DFT-PBEsol gives hcp cadmium metal (biaxially strained by -4.5% in the (10-10) plane, cell otherwise fixed) (remark: without LO-TO splitting) an ω_max(Γ) of 128 1/cm.

DFT-PBE gives rock-salt sodium fluoride (Fm-3m) (under uniaxial strain of +2% in the [110] direction, other dimensions fixed) a strain energy E_s of 1.001 meV per atom and a uniaxial stress (tension positive) of 1.591 GPa.

AM05 predicts that 3C-silicon carbide (F-43m) has a calculated energy band gap of 1.21 eV. Measurements on SiC (F-43m) find a band gap of 2.36 eV (3C, 298 K).

DFT-PBE predicts that C1 In1 Nb1 Sc1 (P-6m2) (remark: doubtful: it includes the strain energy of another functional's geometry) has a ΔE_f of -0.57 eV/atom.

DFT-PBEsol predicts that Ti2TaWAl8 (Imm2) (+0.75% uniaxial strain along [100]) has a first-shell Ta bond distance (max.) of 3.091 Å and a mean transverse strain ε_trans of -0.215 %.

DFT-PBE gives C3 Mo1 Si2 (Imm2) (under uniaxial strain of -1.5% in the [100] direction) a V/N of 11.3 Å3/atom.

HSE06@PBE predicts that In3GaP4 (Cm) (+1% uniaxial strain along [001], other dimensions held) has a calculated energy band gap of 1.24 eV. As measured, In0.75Ga0.25P (P63mc) has a band gap of 1.6 eV (nanostructure, 10 K, photoluminescence assigned to band-to-band emission).

PBE+D3(BJ) gives Hf3 Se8 Te2 V2 (P3m1) a near-Fermi-level density of states (DOS, window half-width ≈ 0.4 eV) of 0.481 states/eV per atom, a spin polarization ratio near the Fermi energy of 55.49 % and a maximum atom-resolved spin moment of 1.295 μB.

PBE+U predicts that Fe1 O8 Tl2 V2 (P4bm) has a magnetic moment per atom of 0.31 μ_B/atom.

PET-MAD-S 1.6 (machine-learned potential) predicts that ordered W0.5Mo0.5GeSi (P4mm) has a B_0 of 183 GPa.

DFT-PBEsol predicts that Ge3 N8 Si2 Zr1 (Pm) has an average of the 4 shortest interatomic distances from the Zr site of 2.007 Å.

PET-OMAD-S (machine-learned potential) predicts that beta-germanium(IV) nitride (P6_3/m) has a V/N of 12.4 Å3/atom.

DFT-r2SCAN predicts that La1 Lu1 Nb1 O8 Ta1 (P2) ((010) in-plane biaxial strain of -2%) has a first-shell Nb bond distance (max.) of 1.952 Å and an ε_⊥ (normal to the (010) plane) of 2.131 %.

SCAN gives a freestanding sheet of platinum ditelluride a calculated minimum direct band gap of 1.288 eV.

MACE-MPA-0+D3(BJ) (machine-learned potential) gives anatase hafnia ((001) in-plane biaxial strain of -0.5%) a strain energy E_s of 0.563 meV per atom and a mean in-plane stress (negative in compression) of -1.296 GPa.

DFT-PBE gives Cd2 O6 Sn1 Ti1 (R3) a calculated energy band gap of 2.24 eV.

DFT-HSE06 predicts that ScMnSe3 (C2/m) has a magnetic moment per atom of 0.00 μ_B/atom.

DFT-PBEsol gives YScSi2O7 (C2) (+1.6% biaxial strain in the (100) plane) a first-shell Si bond distance (max.) of 1.656 Å and an ε_⊥ (normal to the (100) plane) of -1.356 %.

GW (G₀W₀@PBEsol) gives ordered MoSe0.5Te1.5 (P3m1) a calculated energy band gap of 0.71 eV.

DFT-PBE predicts that ordered Ta0.6Nb0.4C (C2/m) has a ΔE_f of -0.64 eV/atom.

EAM (force field) predicts that Co3 Cu2 Ni3 (P-4m2) has an elastic constant C44 of 108.6 GPa.

PET-MAD-S 1.6 (machine-learned potential) predicts that Al4 Cu15 (P4/mmm) ((001) in-plane biaxial strain of -3%) has a strain energy E_s of 9.106 meV per atom and a mean in-plane stress (negative in compression) of -4.123 GPa.

MACE-MPA-0+D3(BJ) (machine-learned potential) predicts that Bi1 Cl2 Cu1 Te1 (Cmcm) has a min. optical phonon freq. at Γ (imag. as negative) of -91.35 1/cm.

HSE03 predicts that Al1 B1 P2 (P3m1) has a calculated minimum direct band gap of 1.827 eV.

DFT-r2SCAN gives ordered Sn0.5Ge0.5 (Imm2) ((010) in-plane biaxial strain of +1%) a strain energy E_s of 1.771 meV per atom and a mean in-plane stress (negative in compression) of 0.972 GPa.

SevenNet-0 (machine-learned potential) predicts that epsilon-FeSi (P213) (-4.5% uniaxial strain along [111]) has a V/N of 10.9 Å3/atom.

PW91 gives ordered Ge0.5Sn0.5TaC (P3m1) (remark: doubtful: it includes the strain energy of another functional's geometry) a ΔE_f of 0.37 eV/atom.

BLYP+D4 gives cubic perovskite LAO ((001) in-plane biaxial strain of +1.5%) a V/N of 11.2 Å3/atom. In the lab, unstrained LaAlO3 (Pm-3m) shows a volume of 11.08 Å³/atom (diffraction).

DFT-PBEsol predicts that ordered Sc3Ga0.5Al0.5C (P4/mmm) has a ΔE_f of -0.67 eV/atom.

DFT-PBEsol gives Cu5 In3 O4 (Cm) (remark: doubtful) a near-Fermi-level density of states (DOS, window half-width ≈ 0.4 eV) of 0.204 states/eV per atom.

revTPSS predicts that Be1 Ta2 (I4/mcm) (keeping the Ta2Si lattice) has a near-Fermi-level density of states (DOS, window half-width ≈ 0.2 eV) of 0.662 states/eV per atom.

rev-vdW-DF2 predicts that Ge3 O6 S1 (Cmcm) has a ΔE_f of -1.30 eV/atom.